Computed values

We ran DFT-r2SCAN on InPt6Fe in #123 and found that its volume per atom is 15.5 Å³ per atom.
We ran DFT-PBEsol on SnSi4O9 in #5 (at 4.5 GPa) and found that its volume per atom is 10.8 Å³ per atom.
We ran DFT-r2SCAN on Ni2BaSi in #194 and found that its volume per atom is 19.7 Å³ per atom.
When BiCu3O6 in #65 is calculated with BEEF-vdW, the volume per atom is 11.8 Å³ per atom.
When FeB-type HfSi is calculated with DFT-r2SCAN, the volume per atom is 16.9 Å³ per atom. In the lab, it shows a volume of 16.97 Å³/atom (diffraction).
We ran DFT-PBEsol on Pd7Ta in #139 (biaxially strained by +3% in the (110) plane) and found that its volume per atom is 15.4 Å³ per atom.
When TaMo3SSe7 in Pm is calculated with GFN1-xTB (tight binding), the volume per atom is 19.2 Å³ per atom.
When 4H-GaSe is calculated with rev-vdW-DF2, the volume per atom is 25.0 Å³ per atom. In experiments on it, the volume is 24.41 Å³/atom (diffraction).
When AlIrY in #189 is calculated with DFT-PBEsol, the volume per atom is 18.7 Å³ per atom.
When Hf2PdO in Cmcm is calculated with DFT-PBEsol, the volume per atom is 14.7 Å³ per atom.
We ran MACE-MPA-0 (machine-learned potential) on AlGaCu2S4 in #82 and found that its volume per atom is 19.0 Å³ per atom.
We ran MACE-MPA-0 (machine-learned potential) on CuCoSb3 in #186 and found that its volume per atom is 20.6 Å³ per atom.
We ran DFT-PBEsol on InAg4Mn3 in #139 (remark: not the ground state) and found that its volume per atom is 16.4 Å³ per atom.
We ran DFT-PBEsol on Pt2PuSi2 in #129 (remark: not the ground state) and found that its volume per atom is 17.1 Å³ per atom.
We ran SevenNet-l3i5 (machine-learned potential) on HfZrCo2Pt2Zn2 in P-4m2 and found that its volume per atom is 15.4 Å³ per atom.
When Ba2FeTaO6 in P4/mmm (P4/mmm order with 67% unlike pairs) is calculated with PET-OMat-S (machine-learned potential) (remark: not the ground state), the volume per atom is 13.9 Å³ per atom.
When CdPbF4 in #123 (at 5 GPa) is calculated with PET-OMat-S+D3(BJ) (machine-learned potential), the volume per atom is 14.6 Å³ per atom.
When Cr7V in #139 (at 6 GPa) is calculated with DFT-HSE06, the volume per atom is 11.1 Å³ per atom.
We ran MACE-MPA-0 (machine-learned potential) on Pb2Mg2SSe3 in #156 and found that its volume per atom is 32.3 Å³ per atom.
When SnSi7C8 in R3m (-1% biaxial strain in the (0001) plane) is calculated with PET-MAD-S 1.6 (machine-learned potential), the volume per atom is 10.9 Å³ per atom.
When WMn3O6 in #148 is calculated with optB88-vdW+U (remark: not the ground state), the volume per atom is 12.2 Å³ per atom. Measurements on it find a volume of 11.96 Å³/atom (diffraction).
When Zn2Pt3Fe in #123 is calculated with DFT-r2SCAN, the volume per atom is 14.2 Å³ per atom.
When NbS3-I in P-1 is calculated with GFN1-xTB (tight binding) (remark: doubtful), the volume per atom is 16.2 Å³ per atom.
When RuPd3Ir2Si3 in Amm2 is calculated with DFT-PBEsol, the volume per atom is 13.9 Å³ per atom.
We ran DFT-r2SCAN on W in Cccm and found that its volume per atom is 16.3 Å³ per atom. Experiment gives W (Im-3m) a volume of 15.85 Å³/atom (298 K, diffraction).
When AgPAsN in I212121 is calculated with PET-OMat-S (machine-learned potential), the volume per atom is 17.2 Å³ per atom.
When Ag5Ge in R32 is calculated with DFT-HSE06, the volume per atom is 17.6 Å³ per atom.
We ran HSE06+D3 on PS3F in #7 and found that its volume per atom is 24.0 Å³ per atom.
When MgMoF6 in P-31c is calculated with DFT-r2SCAN, the volume per atom is 12.7 Å³ per atom.
When NiRuCo6 in #25 is calculated with DFT-r2SCAN, the volume per atom is 11.1 Å³ per atom.
We ran DFT-r2SCAN on Zn2Cd2SeTe3 in #156 and found that its volume per atom is 30.4 Å³ per atom.
We ran DFT-r2SCAN on NiCrF6 in #148 (biaxially strained by -2% in the (0001) plane) and found that its volume per atom is 11.1 Å³ per atom.